Computed values

compound, space group, system, observed, method, remark, result
MgSiO3, Imm2, "Ge substituting for Si (site 1 of 2), 1 in 6", "undoped MgSiO3 (enstatite, Pbca): band gap = 8.8 eV (300 K, normal-incidence specular reflectance)", PBE0@PBE, -, computed largest energy gap near the Fermi level 6.595 eV; computed HOMO-LUMO energy gap ΔEHL 6.595 eV
orthorhombic ZrLi4O4, #63, "N_O (site 1 of 2), N doping level: 6.25%", -, HSE06@PBE, -, computed largest energy gap near the Fermi level 2.680 eV; computed HOMO-LUMO energy gap ΔEHL 2.555 eV; net spin magnetisation per cell 1 μ_B; largest on-site spin moment 0.271 μ_B
wolframite-type NbInO4, -, -, -, HSE06@PBE, -, computed largest energy gap near the Fermi level 5.100 eV; computed HOMO-LUMO energy gap ΔEHL 5.100 eV
SnMg2Br6, -, "Sn_Mg^{0} in a sheet, 27 atoms per supercell", -, DFT-PBEsol, -, computed largest energy gap near the Fermi level 2.655 eV; computed HOMO-LUMO energy gap ΔEHL 2.655 eV
rock-salt PbSe, Fm-3m, -, "band gap = 0.26 eV (295 K, optical absorption edge)", MS2, -, computed largest energy gap near the Fermi level 0.369 eV; computed HOMO-LUMO energy gap ΔEHL 0.369 eV
InGaSe2, R3m, under -1.6% of biaxial strain in the (0001) plane (on the ordered crystal's own axes), -, PBE+D3(BJ), -, computed largest energy gap near the Fermi level 0.658 eV; computed HOMO-LUMO energy gap ΔEHL 0.658 eV
orthorhombic SnSiO4, #65, "Si_Sn^{0}, 24 atoms per supercell", -, DFT-PBEsol, -, computed largest energy gap near the Fermi level 1.474 eV; computed HOMO-LUMO energy gap ΔEHL 1.474 eV
Bi5SbSeTe8, -, "neutral Se-on-Te antisite (site 3 of 8) in a sheet, 30-atom cell", -, HSEsol, -, computed largest energy gap near the Fermi level 1.218 eV; computed HOMO-LUMO energy gap ΔEHL 1.218 eV
orthorhombic SiS2, -, "Sb_S, sublattice concentration 1/24", -, HSE06@PBE, doubtful, computed largest energy gap near the Fermi level 1.500 eV
ScInGa2O6, P-3m1, "neutral Sc interstitial, 30-atom cell", -, DFT-HSE06, -, computed largest energy gap near the Fermi level 2.741 eV; computed HOMO-LUMO energy gap ΔEHL 0.000 eV
GaAl3P2As2, P1, "Ti substituting for Al (next to 1 As and 3 P), 1 in 12", -, PBEsol0, doubtful, computed largest energy gap near the Fermi level 2.362 eV
cubic BaH2, #225, -, -, rSCAN, -, computed largest energy gap near the Fermi level 1.405 eV; computed HOMO-LUMO energy gap ΔEHL 1.405 eV